BaAg2CuF8 [I-4] by vdW-DF-C09 -> computed bandgap energy 0.00 eV
δ-K3AlF6, +1% (001) biaxial strain by evGW@r²SCAN -> computed bandgap energy 11.77 eV
ordered In0.4Ga0.6As0.2Sb0.8 [R3m] by HISS+SOC -> computed bandgap energy 0.21 eV
InCrFCl2 [P4/mmm], spins parallel by HSE06 hybrid DFT (remark: doubtful) -> computed bandgap energy 1.25 eV
Y2GaAl4Si [Amm2], -1.5% (001) biaxial strain by HSE06 hybrid DFT -> computed bandgap energy 0.00 eV
Cs3Rb2CuSbP [R3m] by HLE17 -> computed bandgap energy 1.49 eV
PtBi [P6_3/mmc], constrained to the PtSb lattice by HISS+SOC -> computed bandgap energy 0.00 eV [experiment: unstrained PtBi (B8_1, P63/mmc): band gap = 0 eV (a metal, no gap)]
C14H4S12 [P-1], ε_[010] = +1%, uniaxial by M06-HF -> computed bandgap energy 7.10 eV
Cs2CaMn2Te4 [C2/m] by PBEsol+DMFT (remark: not the ground state) -> computed bandgap energy 2.67 eV
SiC [P-3m1] by HSE06 hybrid DFT (remark: doubtful) -> computed bandgap energy 2.08 eV [experiment: SiC (4H, P63mc): band gap = 3.2 eV (300 K)]
CsCl-type RhHf by DFT-LDA -> computed bandgap energy 0.00 eV [experiment: RhHf (phase not stated): band gap = 0 eV (a metal, no gap)]
ordered YAuSi0.25Ge0.75 [Cm], +2.4% (010) biaxial strain by HSE06 hybrid DFT -> computed bandgap energy 0.00 eV
orthorhombic BeSiN2 [Pna2_1], +1.5% (001) biaxial strain by HSE06 hybrid DFT -> computed bandgap energy 6.55 eV
MgPbSSe [P-6m2] by DFT (PBEsol) -> computed bandgap energy 0.67 eV
MnRhCoGe [F-43m] by r²SCAN-L -> computed bandgap energy 0.00 eV
B2 FeAl, ε_[110] = -1%, uniaxial by HSE06 hybrid DFT -> computed bandgap energy 0.00 eV [experiment: unstrained FeAl (Pm-3m): band gap = 0 eV (metallic, no gap)]
Sn3As4 [P-43m], P = 2 GPa by MS2 -> computed bandgap energy 0.62 eV
ordered Cs2Cd0.5Zn0.5Ge [C2/m] by DFT-LDA -> computed bandgap energy 0.28 eV
Cs2K2ZnBi2 [R-3m] by PBE0 -> computed bandgap energy 1.72 eV
Ba3Mg2Cu2Bi4 [P-3m1], +1% (0001) biaxial strain by B1WC (remark: doubtful: the run may have ended in a false, metastable or unconverged electronic or spin state) -> computed bandgap energy 0.25 eV
Ru8Si [I4/mmm], ε_[110] = +2.4%, uniaxial by HSE06 hybrid DFT -> computed bandgap energy 0.00 eV
HZnOF [Pmn21] by SCAN -> computed bandgap energy 3.22 eV [experiment: HZnOF (Pna21): optical gap = 3.6 eV (298 K, direct transition assumed in Tauc analysis, UV-Vis Tauc plot)]
ScPt6Ag [P4/mmm], under biaxial strain of +1.6% in the (001) plane, other dimensions fixed by r²SCAN+SOC -> computed bandgap energy 0.00 eV
Ca3MgGe6 [Pm] by HSE06 hybrid DFT -> computed bandgap energy 0.00 eV
LaAlC [Cmcm] by r2SCAN meta-GGA -> computed bandgap energy 0.00 eV
CuCo2Al3 [I4/mmm], shear strain of +4.5% between the [100] and [001] directions by HISS -> computed bandgap energy 0.00 eV
Y2PdMn3Ga4 [P-4m2] by HSE12 -> computed bandgap energy 0.00 eV
BaCaNH [P63mc], +2.4% uniaxial strain along [0001] by HSE06 hybrid DFT -> computed bandgap energy 2.67 eV
RbZnAuTe2 [Cmme], -1.2% biaxial strain in the (010) plane by vdW-DF -> computed bandgap energy 1.67 eV
Ru2Si [Fm-3m] by LDA (VWN) -> computed bandgap energy 0.00 eV
Cu2ZnSiTe4 [Aem2] by HSE06 hybrid DFT -> computed bandgap energy 0.00 eV [experiment: Cu2ZnSiTe4 (tetragonal, I-42m): band gap = 1.47 eV]
Sr2Y2O5 [P4/mmm] by v2-sregTM -> computed bandgap energy 2.20 eV